When HfZrCN (P3m1) (3/3 SL) is calculated with DFT-PBE, the volume is 12 Å³/atom. When ordered CsSn<sub>0.5</sub>Ge<sub>0.5</sub>Br<sub>3</sub> (P4/mmm) (1/1 SL) is calculated with DFT-PBEsol, the volume is 36 Å³/atom. As measured, Pd (Fm-3m) has a volume of 14.75 Å³/atom (diffraction). We ran MEAM (force field) on hexagonal close-packed palladium and found that its volume is 15 Å³/atom. We ran MACE-MPA-0+D3(BJ) (machine-learned potential) on ordered Zn<sub>0.5</sub>Cd<sub>0.5</sub>Se (P3m1) and found that its volume is 26 Å³/atom. We ran DFT-PBEsol on Fe<sub>2</sub>Sb<sub>2</sub>PS (Pm) and found that its volume is 16 Å³/atom. When ordered Sn<sub>0.125</sub>Ge<sub>0.125</sub>Si<sub>0.75</sub> (P3m1) (1/1 SL) is calculated with DFT-PBEsol, the volume is 22 Å³/atom. When ordered Ta<sub>1.5</sub>Nb<sub>1.5</sub>CN<sub>2</sub> (Pmm2) (2/2 SL) is calculated with DFT-PBEsol, the volume is 11 Å³/atom. We ran MACE-MPA-0 (machine-learned potential) on CuPt-ordered GaP<sub>0.5</sub>As<sub>0.5</sub> (R3m) and found that its volume is 22 Å³/atom. We ran DFT-PBE on Ni2Pt2GeSi3 (Pm) (2 + 2 superlattice) and found that its volume is 14 Å³/atom. We ran Stillinger-Weber (force field) on ordered Hg<sub>0.5</sub>Zn<sub>0.5</sub>Se<sub>0.5</sub>S<sub>0.5</sub> (P3m1) (3/3 SL) and found that its volume is 24 Å³/atom. Measurements on CdSe (P63mc) find a volume of 28.05 Å³/atom (diffraction). When rock-salt cadmium selenide is calculated with CHGNet 0.3.0 (machine-learned potential), the volume is 24 Å³/atom. When Mg<sub>3</sub>AsP (P3m1) (1/1 SL) is calculated with WC, the volume is 20 Å³/atom. When Ga2AlInP4 (P-42m) (1 + 1 superlattice) is calculated with GFN1-xTB (tight binding), the volume is 23 Å³/atom. We ran DFT-PBEsol on LaScTaNbO<sub>8</sub> (Cm) (2/2 SL) and found that its volume is 13 Å³/atom. When ordered SnPbSSe<sub>0.5</sub>Te<sub>0.5</sub> (Pm) (4/4 SL) is calculated with DFT-PBEsol, the volume is 28 Å³/atom. When Ta2SnSiC4 (P3m1) (1 + 1 superlattice) is calculated with PET-MAD-S 1.6 (machine-learned potential), the volume is 14 Å³/atom. When BaAsP (P6/mmm) (1/1 SL) is calculated with DFT-PBE, the volume is 27 Å³/atom. When NbWRe (Cmmm) (1 + 1 superlattice) is calculated with DFT-PBEsol, the volume is 16 Å³/atom. When ordered Ta<sub>0.5</sub>Nb<sub>0.5</sub>Re (C2/m) is calculated with LAK, the volume is 17 Å³/atom. Measurements on Zr (P63/mmc) find a volume of 23.28 Å³/atom (diffraction). We ran revPBE on α-zirconium (P6<sub>3</sub>/mmc) and found that its volume is 24 Å³/atom. When ordered MgSe<sub>0.5</sub>S<sub>0.5</sub> (P4/nmm) (4/4 SL) is calculated with DFT-r2SCAN, the volume is 19 Å³/atom. We ran DFT-r2SCAN on InBSb<sub>2</sub> (P-4m2) and found that its volume is 26 Å³/atom. We ran Stillinger-Weber (force field) on ordered Cd<sub>0.75</sub>Zn<sub>0.25</sub>S<sub>0.5</sub>Se<sub>0.5</sub> (Pm) and found that its volume is 25 Å³/atom. When Y<sub>2</sub>PtAuZn<sub>2</sub> (P4mm) (1/1 SL) is calculated with DFT-PBEsol, the volume is 19 Å³/atom.